monoclinic ordered Ga0.25Al0.75N (Pm), (001) in-plane biaxial strain of +1.5%; HSE06@PBE; computed smallest direct gap: 4.681 eV; vs experimental value: Ga0.25Al0.75N (alloy, wurtzite, P63mc): band gap 5.25 eV (film, 300 K, deep-UV photoluminescence)
tetragonal N1 Nb1 (I4_1md); optB88-vdW; computed smallest direct gap: 0.698 eV
beta-SiC, (001) in-plane biaxial strain of +0.5%; PBE+D3(BJ); computed smallest direct gap: 4.538 eV; vs experimental value: unstrained SiC (cubic, F-43m): smallest direct gap 6.0 eV (300 K)
HfSn3O8 (Pmmm), at 1.5 GPa; r2SCAN meta-GGA; computed smallest direct gap: 1.635 eV
alpha-MnTe, (0001) in-plane biaxial strain of +0.8%; DFT (PBE) (remark: doubtful: the gap is so narrow that the bands may be crossed or inverted); computed smallest direct gap: 0.421 eV; vs experimental value: unstrained MnTe (NiAs type, P63/mmc): smallest direct gap 1.3 eV (approximate)
GaSe, sheet, on the lattice of GaS; HSE06@PBE; computed smallest direct gap: 3.714 eV
orthorhombic As1 Br1 Ca1 Mg1 (Pmm2); GW (G₀W₀@PBE); computed smallest direct gap: 2.181 eV
In4GaP5 (Imm2), -3.6% uniaxial strain along [001]; r2SCAN meta-GGA; computed smallest direct gap: 1.121 eV; vs experimental value: unstrained Ga0.2In0.8P (alloy, F-43m): band gap 1.54 eV (single crystal, 300 K, direct, absorption)
orthorhombic Cu1 K1 S4 Y2 (Cmcm); DFT (PBE); computed smallest direct gap: 1.081 eV
Pb2ZrSnO6 (P4/mmm), at 8 GPa; r2SCAN meta-GGA; computed smallest direct gap: 2.985 eV
ZnCdGaSc3O8 (R3m); PBE0+D3(BJ)-ATM; computed smallest direct gap: 5.071 eV
hexagonal BaTiO3 (P6_3/mmc); HSE06 hybrid DFT; computed smallest direct gap: 3.264 eV; vs experimental value: BaTiO3 (tetragonal, P4mm): smallest direct gap 3.13 eV (single crystal, 298 K, from k^2 extrapolation, optical absorption edge)
Zr2HfSiO8 (I-4m2), on the lattice of Zr2TiSiO8; HSE06 hybrid DFT; computed smallest direct gap: 6.331 eV
rock-salt BaO (Fm-3m); DFT (PBEsol); computed smallest direct gap: 1.859 eV; vs experimental value: smallest direct gap 3.98 eV (NaCl type, single crystal, 2 K, direct gap at X point)
SnZnS2 (P-6m2); HSE06@PBE; computed smallest direct gap: 1.506 eV
orthorhombic As1 I1 Pb1 Sr1 (Pmm2), at 1 GPa; DFT (PBE) (remark: doubtful: the gap is so narrow that the bands may be crossed or inverted); computed smallest direct gap: 1.090 eV
orthorhombic Cd2 Hg1 Mg1 Se4 (Pmm2), uniaxial strain ε = +1.5% along [010]; HSE06@PBE; computed smallest direct gap: 1.218 eV
monoclinic Al1 In1 O3 (C2/m), at 6 GPa; DFT (PBEsol); computed smallest direct gap: 2.602 eV
tetragonal Cs1 Na1 Te1 (P4/nmm); GW (G₀W₀@PBE); computed smallest direct gap: 3.237 eV
monoclinic Ge1 In2 O7 Si1 (Cm), (001) in-plane biaxial strain of +3.6%; GW (G₀W₀@PBE); computed smallest direct gap: 3.916 eV
monoclinic N4 O4 Ta3 V1 (Cm); RPBE; computed smallest direct gap: 1.313 eV
TiGeSi2O8 (P3m1); r2SCAN meta-GGA; computed smallest direct gap: 5.094 eV
orthorhombic C2 O6 Sn1 (C222), at 2.5 GPa; HSE06@PBE; computed smallest direct gap: 3.740 eV
cubic B1 Ga1 K2 O4 (F-43m); WC; computed smallest direct gap: 3.459 eV